ZnMg4Se5 (R3m); r²SCAN; mean atomic volume: 26 Å^3/atom
NaNb3O8 (P21/m), no spin; r²SCAN; mean atomic volume: 15 Å^3/atom [expt.: NaNb3O8 (Pmmn): volume 14.05 Å³/atom (diffraction)]
Y16Si12S (P1), no spin; r²SCAN; mean atomic volume: 24 Å^3/atom
Tl24Mg3SnCl32 (Pm-3m); HSEsol; mean atomic volume: 33 Å^3/atom
Hf5CrBa24O36 (P-1); r²SCAN; mean atomic volume: 18 Å^3/atom
Fe2TaB2 (I4/mmm); r²SCAN+rVV10; mean atomic volume: 10 Å^3/atom
VO2(M1) (P21/c); r²SCAN+U; mean atomic volume: 10 Å^3/atom [expt.: volume 9.79 Å³/atom (diffraction)]
NiTa11Si24 (C2); r²SCAN; mean atomic volume: 14 Å^3/atom
Ni5Co2 (C2/c); r²SCAN; mean atomic volume: 11 Å^3/atom
γ-calcium orthogermanate; HSE06; mean atomic volume: 15 Å^3/atom [expt.: volume 14.46 Å³/atom (295 K, diffraction)]
W31Rb (Fm-3m), no spin; r²SCAN; mean atomic volume: 16 Å^3/atom
GaMg2SbN4 (Pmn21); HSE06; mean atomic volume: 13 Å^3/atom
CTGS (P321); r²SCAN; mean atomic volume: 12 Å^3/atom [expt.: volume 12.35 Å³/atom (diffraction)]
Zr4Sc3N8 (C2/m); r²SCAN; mean atomic volume: 12 Å^3/atom
cesium hexafluorouranate(V) (R-3); r²SCAN+rVV10; mean atomic volume: 18 Å^3/atom [expt.: volume 19.58 Å³/atom (diffraction)]
VMgBiO5 (P21/c); r²SCAN+U; mean atomic volume: 14 Å^3/atom